## silver titanium telluride (Ag4TiTe4) (I-42m), -1.5% biaxial strain in the (110) plane
HSE06 results
mean atomic volume: 29.4 Å3/atom

## NiAs-type TiS
HSE06 results
mean atomic volume: 14.4 Å3/atom
experiment: volume 15.18 Å³/atom (diffraction)

## Sn2Ge2S3Te (Pm)
rev-vdW-DF2 results
mean atomic volume: 26.3 Å3/atom

## Ba-Y-Li-Ag compound Ba2Y2LiAg3 (I4mm), -1.5% uniaxial strain along [001]
SOGGA11 results
mean atomic volume: 30.9 Å3/atom

## Cs3Rb5S4 (Pm)
optB88-vdW results
mean atomic volume: 37.8 Å3/atom

## Hg3CdSTe3 (Amm2), +1.6% biaxial strain in the (001) plane
Stillinger-Weber (force field) results
mean atomic volume: 31.8 Å3/atom

## gallium aluminum arsenide (Ga2Al3As5) (R3m), at 4 GPa
LDA results
mean atomic volume: 21.2 Å3/atom

## zirconium titanium oxide (ZrTiO2) (P321)
r2SCAN results
mean atomic volume: 11.7 Å3/atom

## titanium hafnium niobium carbide (TiHf2NbC4) (Pmm2)
HISS results
mean atomic volume: 11.4 Å3/atom

## V-Ni compound VNi5 (P4/mmm)
TM results
mean atomic volume: 10.8 Å3/atom

## lithium titanium oxide (Li2TiO3) (Cmmm)
r²SCAN+D3(BJ)-ATM results
mean atomic volume: 9.1 Å3/atom
experiment: Li2TiO3 (C2/c): volume 8.86 Å³/atom (diffraction)

## rubidium lanthanum mercury bromide (RbLaHgBr6) (P312), at 1 GPa
HSE06 results
mean atomic volume: 37.9 Å3/atom

## GaAl3N4 (Amm2), +1% uniaxial strain along [100]
r2SCAN results
mean atomic volume: 10.7 Å3/atom

## Al3InP2SbAs (Amm2), at 6 GPa
PBEsol results
mean atomic volume: 22.5 Å3/atom

## barium silicide (BaSi2) (P4_332), -1% biaxial strain in the (111) plane
HSE06 results
mean atomic volume: 24.8 Å3/atom
experiment: unstrained BaSi2 (P-3m1): volume 25.20 Å³/atom (diffraction)

## AlBN2 (Pmc2_1), +1% biaxial strain in the (001) plane
PBEsol results
mean atomic volume: 8.2 Å3/atom